Calculated properties

tetragonal Mn$_2$IrCo$_2$PdGa$_2$ (space group P4mm) by GGA-PBEsol → cell volume per atom 12.8 Å3/atom
SrZrO3 (space group Pnma), +1.2% uniaxial strain along [100] by HSE → unit-cell parameter a 5.896 Å, length of lattice vector b 8.173 Å, lattice parameter c 5.755 Å, calculated density 5.433 g/cc, mean NN distance 2.179 Å, shortest O–neighbor distance in the first coordination shell 2.090 Å [experiment: SrZrO3 (orthorhombic perovskite, Pnma): a = 5.821, b = 8.208, c = 5.801 Å (Pnma setting, powder XRD, on the paper's own axes); unstrained SrZrO3 (Pnma): density 5.48 g/cm³]
VPbGe (space group P3112) by MS1 (remark: doubtful: it includes the strain energy of another functional's geometry) → ΔE$_f$ 0.24 eV per atom
trigonal Zn$_3$Hg$_5$Se$_4$Te$_4$ (space group P3m1), ordered Cm structure with 50% unlike-atom pairs by PET-MAD-S 1.6 (machine-learned potential) (remark: without LO-TO splitting) → maximum zone-center phonon frequency (no LO-TO splitting) 205 cm^-1
orthorhombic PbZn$_2$O$_3$ (space group Immm), at the lattice parameters of BaZn$_2$O$_3$ by GGA-PBEsol → Debye temperature derived from elastic moduli 308.8 K
trigonal MgSnH$_6$ (space group P312) by PBE0 → theoretical lowest direct band-gap energy E$_{dir}$ 2.743 eV
trigonal Pt$_2$In$_3$ (space group P$\bar{3}$m1), -1% uniaxial strain parallel to [11$\bar{2}$0] by SevenNet-0 (machine-learned potential) → cell volume per atom 20.9 Å3/atom
hexagonal La$_{12}$CoAuIn$_4$ (space group P$\bar{6}$2m) by PET-OMat-S (machine-learned potential) → Hill shear modulus 14.16 GPa, Young's modulus (Voigt–Reuss–Hill average) 37.62 GPa, c$_{11}$ 57.80 GPa, c$_{12}$ 25.91 GPa, c$_{13}$ 30.14 GPa, c$_{33}$ 43.31 GPa
orthorhombic AgBiSb$_2$Te$_4$ (space group Pmmm) by r2SCAN+D3(BJ) (remark: doubtful) → N(E) within ~0.4 eV of E$_F$ 0.459 states/eV per atom
monoclinic Hg$_2$Ge$_2$PAs$_3$ (space group C2), biaxially strained by -1% in the (001) plane by PET-OMat-S (machine-learned potential) → strain energy 1.601 meV per atom, mean in-plane stress (negative in compression) -1.020 GPa
tetragonal Mn$_2$CuGa (space group P4/mmm) by r²SCAN → N(E) within ~0.2 eV of E$_F$ 0.460 states/eV per atom, Fermi velocity averaged over the Fermi surface 5.644 10⁵ m/s, spin polarization around the Fermi energy -20.87 %, highest spin magnetic moment among all atomic sites 3.701 μ_B
monoclinic Ga$_2$As$_2$Se$_3$Te$_3$ (space group P2/m), -1% uniaxial strain parallel to [010] by r²SCAN → unit-cell parameter a 6.760 Å, length of lattice vector b 3.871 Å, lattice parameter c 10.16 Å, calculated density 5.811 g/cc, mean NN distance 2.665 Å, shortest Te–neighbor distance in the first coordination shell 2.699 Å
hexagonal CsNbS$_2$ (space group P$\bar{6}$m2) by MVS (remark: doubtful) → electron effective mass 0.81 mₑ
tetragonal Ag$_2$FeCuP$_2$O$_8$ (space group P$\bar{4}$) by GGA-PBEsol → c$_{44}$ 22.88 GPa, highest spin magnetic moment among all atomic sites 3.537 μ_B, VRH Poisson's ratio 0.419
BaAg2InSe4 (space group I-42m) by r2SCAN+SOC → ΔE$_f$ -0.90 eV per atom
LaZrN2 (space group R-3m), +1.5% biaxial strain in the (0001) plane by r²SCAN → unit-cell parameter a 3.438 Å, lattice parameter c 17.46 Å, calculated density 7.194 g/cc, mean NN distance 2.395 Å, shortest La–neighbor distance in the first coordination shell 2.619 Å, distance from lanthanum to the furthest atom in its first coordination sphere 2.619 Å